First-principles data

We ran PBEsol on PtAs (P6_3/mmc) and found that its lowest optical phonon at the zone centre (negative if imaginary) is 45.84 cm⁻¹. We ran r2SCAN on SrCdCu4O6 (Pmm2) and found that its density of states within about 0.4 eV of the Fermi level is 0.293 states/eV per atom. We ran r2SCAN on Sc5AgAu4 (P4/mmm) and found that its density is 9.515 g/cm³, its mean distance to the nearest neighbour is 2.925 Å, its lattice constant a is 3.403 Å, its lattice constant c is 16.89 Å and its mean distance from the Ag site to its 8 nearest neighbours is 2.968 Å. When Sc2CuGa3 (P3m1) is calculated with r2SCAN, the bulk modulus is 94 GPa. When Nb3Al (P4/mmm) (shear strain of +1.5% between the [110] and [001] directions) is calculated with PBEsol, the density of states within about 0.2 eV of the Fermi level is 0.673 states/eV per atom, the energy relative to the unstrained cell is 0.667 meV/atom and the shear stress is 0.856 GPa. When Ta2NbGa2 (P4/mbm) is calculated with PBEsol, the lowest optical phonon at the zone centre (negative if imaginary) is 76.63 cm⁻¹. We ran PBEsol on CuCrTe2 (R-3m) and found that its lattice constant a is 3.955 Å, its lattice constant c is 23.08 Å, its density is 5.907 g/cm³, its mean distance to the nearest neighbour is 2.488 Å, its shortest distance from Cu to its first shell of neighbours is 2.419 Å and its longest distance from Cu to its first shell of neighbours is 2.419 Å. When Ni2Cu4In7Sn (Pm) is calculated with r2SCAN, the density is 7.950 g/cm³, the mean distance to the nearest neighbour is 2.561 Å, the lattice constant a is 7.268 Å, the lattice constant b is 4.220 Å, the lattice constant c is 9.150 Å and the β of the conventional cell is 105.6 °. When ordered AlTe0.5Se0.5 (P6_3mc) is calculated with rev-vdW-DF2 (remark: without LO-TO splitting), the highest zone-center phonon is 436 cm⁻¹. When NaAlSe2 (I-42d) is calculated with GW (G0W0@HSE06), the calculated smallest direct gap is 4.495 eV. When FeCo6Ga3 (P2_1/m) ([100] axis strained uniaxially by +1.5%) is calculated with PBEsol, the magnetic moment is 0.92 μB per atom. We ran LDA on AgSe (I4/m) (under uniaxial strain of +2.4% in the [001] direction, other dimensions fixed) and found that its density of states within about 0.2 eV of the Fermi level is 0.362 states/eV per atom. When InGaAlSb3 (Cm) ([001] axis strained uniaxially by -1.5%) is calculated with PBEsol (remark: without LO-TO splitting), the highest zone-center phonon is 305 cm⁻¹. When unstrained LaSO (Cmce) is measured, the volume is 19.43 Å³/atom (diffraction). When LaSO (Cmce) (biaxial ε∥ = -1.2%, (010) plane) is calculated with PET-OMAD-S (machine-learned potential), the volume is 19.0 Å³ per atom. When Au2InBi (Pmmm) is calculated with PBEsol, the lowest optical phonon at the zone centre (negative if imaginary) is 21.41 cm⁻¹. When BaPbScNbO6 (R3) is calculated with SOGGA (remark: doubtful: it includes the strain energy of another functional's geometry), the formation energy is -2.77 eV per atom.